{"compound": "ordered Si₀.₅Ge₀.₅", "space_group": "Cm, no. 8", "method": "r2SCAN", "mean atomic volume [A^3/atom]": 21.5}
{"compound": "bismuth (Bi)", "space_group": "P4/nmm, no. 129", "system": "0.5 GPa", "experimental value": "Bi (R-3m) at ambient pressure: volume 35.39 Å³/atom (diffraction)", "method": "optB88-vdW", "mean atomic volume [A^3/atom]": 34.7}
{"compound": "ZnMnS₂", "space_group": "R3m, no. 160", "system": "using the CdMnS₂ cell parameters", "method": "PBEsol", "mean nearest-neighbour distance [Å]": 2.432, "average of the 4 shortest interatomic distances from the Zn site [Å]": 2.443}
{"compound": "Cu₂GeO₄", "space_group": "I4̄2m, no. 121", "method": "r2SCAN", "mean atomic volume [A^3/atom]": 11.6}
{"compound": "18R-zinc(II) sulfide", "experimental value": "ZnS (phase not stated): electron mass 0.28 m_e (at Γ)", "method": "PBEsol", "electron effective mass [m_0]": 0.17}
{"compound": "ordered MoS₁.₂₅Se₀.₂₅Te₀.₅", "space_group": "P3m1, no. 156", "method": "rev-vdW-DF2", "mean atomic volume [A^3/atom]": 19.8}
{"compound": "Sc5In2N7", "space_group": "C2/m", "system": "-1.6% biaxial strain in the (010) plane", "method": "PBEsol", "longest Sc–neighbour distance in the first coordination sphere [Å]": 2.259, "out-of-plane strain ε⊥ for the (010) orientation [%]": 0.876}
{"compound": "ThNi₂H₂", "space_group": "P6/mmm, no. 191", "method": "SevenNet-0 (machine-learned potential)", "c44 [GPa]": 19.07, "Poisson's ratio (Hill)": 0.399, "longitudinal sound speed in the polycrystalline material [km s⁻¹]": 4.213, "transverse sound velocity vt of the polycrystalline aggregate [km s⁻¹]": 1.725, "ΘD (elastic) [K]": 258.1}
{"compound": "NiPtAg₂Cu₄", "space_group": "P4/mmm, no. 123", "system": "-2.4% biaxial strain parallel to (001)", "method": "EAM (force field)", "strain energy per atom [meV/atom]": 2.253, "direction-averaged in-plane stress σip (positive for tension) [GPa]": -0.878}
{"compound": "MoReS₂Te₂", "space_group": "Imm2, no. 44", "system": "+1.2% biaxial strain parallel to (001)", "method": "PBEsol", "mean atomic volume [A^3/atom]": 21.5}
{"compound": "PbTi₂SnO₆", "space_group": "Fm3̄m, no. 225", "method": "PBE", "remark": "doubtful: it includes the strain energy of another functional's geometry", "ΔEf [eV/atom]": -2.23}
{"compound": "RuAl₂", "space_group": "I4/mmm, no. 139", "system": "-0.5% biaxial strain parallel to (001)", "method": "optB88-vdW", "strain energy per atom [meV/atom]": 0.657, "direction-averaged in-plane stress σip (positive for tension) [GPa]": -1.496}
{"compound": "WIr3", "space_group": "Pm-3m", "method": "MS2", "N(E) within ~0.2 eV of EF [states/eV per atom]": 0.666, "Fermi-surface average of vF [10⁵ m/s]": 4.811}
{"compound": "ordered Cd₀.₂₅Zn₀.₇₅S₀.₅Se₀.₅", "space_group": "P3m1, no. 156", "method": "GW (G₀W₀@PBE)", "theoretical Eg (direct) [eV]": 1.515}
{"compound": "copper indium oxide (CuInO₂)", "space_group": "R3m, no. 160", "system": "+1.5% uniaxial deformation along [112̄0]", "method": "PBEsol", "N(E) within ~0.2 eV of EF [states/eV per atom]": 0.211, "Fermi-surface average of vF [10⁵ m/s]": 1.457}
{"compound": "Y₂Sc₂AlN₅", "space_group": "Cm, no. 8", "system": "-1.2% uniaxial deformation along [100]", "method": "PBEsol", "electron effective mass [m_0]": 0.26}
{"compound": "CuTe", "system": "sheet", "method": "PBE", "work function [eV]": 4.49}
{"compound": "TaNb₂VO₁₀", "space_group": "P4̄, no. 81", "method": "PBE", "remark": "doubtful", "electron effective mass [m_0]": 1.03}
{"compound": "PdAuSn₈", "space_group": "C222, no. 21", "system": "+1% biaxial strain parallel to (001)", "method": "PBEsol", "remark": "doubtful: the k-mesh, or the interpolation on it, may be too coarse", "N(E) within ~0.2 eV of EF [states/eV per atom]": 0.404}
{"compound": "Ga₂BAl₃N₆", "space_group": "P31m, no. 157", "system": "+2% biaxial strain parallel to (0001)", "method": "LDA", "hole eff. mass (directional harmonic avg.) [m_0]": 0.635}
{"compound": "BaPbO₂", "space_group": "Pma2, no. 28", "method": "rev-vdW-DF2", "mean atomic volume [A^3/atom]": 20.0}
{"compound": "HfTaZr₂Si₄", "space_group": "Pmmm, no. 47", "method": "PBE", "ρ [g/cm^3]": 7.779, "mean nearest-neighbour distance [Å]": 2.686, "a-axis lattice constant [Å]": 3.831, "unit-cell parameter b [Å]": 4.801, "unit-cell edge length c [Å]": 7.593, "average of the 12 shortest interatomic distances from the Zr site [Å]": 2.943}
{"compound": "Pb₂BiTaO₆", "space_group": "P4/mmm, no. 123", "method": "PBEsol", "ΔEf [eV/atom]": -1.64}
{"compound": "ordered AlP₀.₄As₀.₆", "space_group": "Imm2, no. 44", "method": "r2SCAN", "ΔEf [eV/atom]": -0.67}
{"compound": "PbZnSeTe", "space_group": "R3m, no. 160", "method": "r2SCAN0", "theoretical bandgap energy [eV]": 2.20}
{"compound": "ordered In₀.₅Ga₀.₂₅Al₀.₂₅Sb", "space_group": "P3m1, no. 156", "method": "PBE+D3(BJ)", "mean atomic volume [A^3/atom]": 32.2}
{"compound": "cubic sodium bismuthide", "method": "PBE", "softest optical mode frequency at q = 0 (negative if unstable) [cm⁻¹]": 72.12}
{"compound": "LiPrTl2", "space_group": "R-3m", "system": "-3.6% biaxial strain in the (10-10) plane", "method": "PBE", "net magnetic moment μ [μB per atom]": 0.00}
{"compound": "Hf₄NiBi₂", "space_group": "I4/mcm, no. 140", "method": "PBE", "mean atomic volume [A^3/atom]": 22.6}
{"compound": "ordered SnS₀.₅Se₁.₅", "space_group": "P3m1, no. 156", "method": "LDA", "N(E) within ~0.2 eV of EF [states/eV per atom]": 0.426}
{"compound": "CdHfSi₂O₇", "space_group": "C2, no. 5", "method": "PBEsol", "electron effective mass [m_0]": 0.48}
{"compound": "WTi3Si4", "space_group": "Pmm2", "method": "PET-MAD-S 1.6 (machine-learned potential)", "remark": "without LO-TO splitting", "highest Γ-point phonon frequency [cm⁻¹]": 429}